Computed values

ZrTi<sub>2</sub>Nb<sub>2</sub>N<sub>5</sub> in I4mm, nitrogen-site oxygen (next to 5 Ti and 1 Zr), sublattice concentration 1/25 | r²SCAN | density of states within about 0.4 eV of the Fermi level: 0.401 states/eV per atom
Nb<sub>2</sub>Pd<sub>9</sub>Bi in P4/mmm, neutral palladium-on-niobium antisite defect, 24-atom cell, chemical potentials of the pure elements | HSE (remark: doubtful: it includes the strain energy of another functional's geometry) | defect formation energy: 0.51 eV
TaNb<sub>2</sub>N<sub>3</sub> in Imm2, nitrogen-site oxygen (site 4 of 4), sublattice concentration 1/12 | r²SCAN | substitution energy: -0.93 eV
ε-InSe in P-6m2 | DD-PBE0 | calculated widest gap near the Fermi level: 1.161 eV | calculated gap between filled and empty levels: 1.161 eV [lab value: band gap 1.31 eV (4 K, near-band-edge photoluminescence peak)]
Ta4IrCo in P4/mcc | PET-OMat-S (machine-learned potential) | bulk modulus: 223 GPa
FePt<sub>2</sub>Ni<sub>5</sub> in Cmmm, neutral interstitial oxygen atom, 32-atom supercell | HSE | largest spin moment on one atom: 3.563 μB
Ni<sub>2</sub>AlGe<sub>3</sub> in C222<sub>1</sub> | HSE | volume: 14.2 Å³ per atom
SrLaPd2As2 in Imm2 | optPBE-vdW (remark: doubtful) | energy of mixing from LaPdAs and SrPdAs in the P63/mmc structure: -7.981 meV/atom
Au5Sn in C2/m | PET-OMat-S (machine-learned potential) | energy of formation: -0.06 eV per atom [lab value: Au5Sn (ζ′, hcp, R32): formation enthalpy -34.8 kJ/mol]
Ba<sub>4</sub>N<sub>2</sub>HBr in R-3m, neutral barium vacancy defect (6-fold site), 32-atom supercell | r2SCAN+D3(BJ)-ATM | net spin moment of the cell: 2 μB | largest spin moment on one atom: 0.632 μB
CsMgInAs2 in C2/m | r²SCAN (remark: doubtful) | hole mass (harmonic mean over directions): 0.952 m_e
Rb<sub>3</sub>OI in Pm-3m, iodine-site selenium, sublattice concentration 1/8 | MACE-MPA-0 (machine-learned potential) | substitution energy: 0.10 eV
tricalcium silicate (Ca<sub>3</sub>SiO<sub>5</sub>) in P6<sub>3</sub>mc, oxygen-site fluorine (site 3 of 3), sublattice concentration 1/20 | HSE | lattice constant a: 7.183 Å | lattice constant c: 5.555 Å | mean distance from the doped site to its nearest neighbour: 1.889 Å | change in volume per atom: 0.783 %
Ti<sub>2</sub>BrI<sub>5</sub> in Amm2, iodine-site selenium (site 2 of 3), sublattice concentration 1/20 | r2SCAN+D3(BJ)-ATM (remark: doubtful: it includes the strain energy of another functional's geometry) | substitution energy: 0.21 eV
IrSF in P3m1, 2D slab, 1L | r2SCAN+D3(BJ) | cleavage energy: 0.44 J/m²
Mo<sub>7</sub>W<sub>2</sub>Ir<sub>3</sub>Pt<sub>3</sub>Al<sub>9</sub> in P1 | r²SCAN | density of states within about 0.4 eV of the Fermi level: 0.720 states/eV per atom | energy of mixing from Mo3IrPtAl3 and W3IrPtAl3 in the P3 structure: 0.302 meV/atom
ScZnSn in Pnma, (100) face, film thickness 13.3 Å | r2SCAN+D3(BJ)-ATM | density of states within about 0.2 eV of the Fermi level: 0.506 states/eV per atom
RbHg in P-1 | HSE12s+SOC | calculated band gap: 0.00 eV [lab value: RbHg (phase not stated): band gap 0 eV (a metal, no gap)]
AsP2S6 in P-31m | rev-vdW-DF2 | volume: 19.1 Å³ per atom
CaZnSn in Pnma, (001) face, film thickness 4.0 Å | HSE | calculated band gap: 0.81 eV
Cu<sub>6</sub>BiAsS<sub>8</sub> in F-43m | HSE (remark: doubtful: it includes the strain energy of another functional's geometry) | energy of mixing from Cu3AsS4 and Cu3BiS4 in the P-43m structure: 21.93 meV/atom
Ga<sub>2</sub>AlAsTe<sub>3</sub> in Cm | PET-OMat-S (machine-learned potential) | bulk modulus: 33 GPa
SnGeSb<sub>4</sub>Te<sub>8</sub> in Pm, neutral tellurium-on-antimony antisite defect (site 2 of 4), 28-atom supercell | HSE06+D3(BJ) | calculated gap between filled and empty levels: 0.000 eV
AuCu3-type YTl3 in Pm-3m, (111) surface, 8.1 Å film | DFT-LDA | calculated band gap: 0.00 eV [lab value: bulk YTl3 (L1_2, Pm-3m): band gap 0 eV (a metal, no gap)]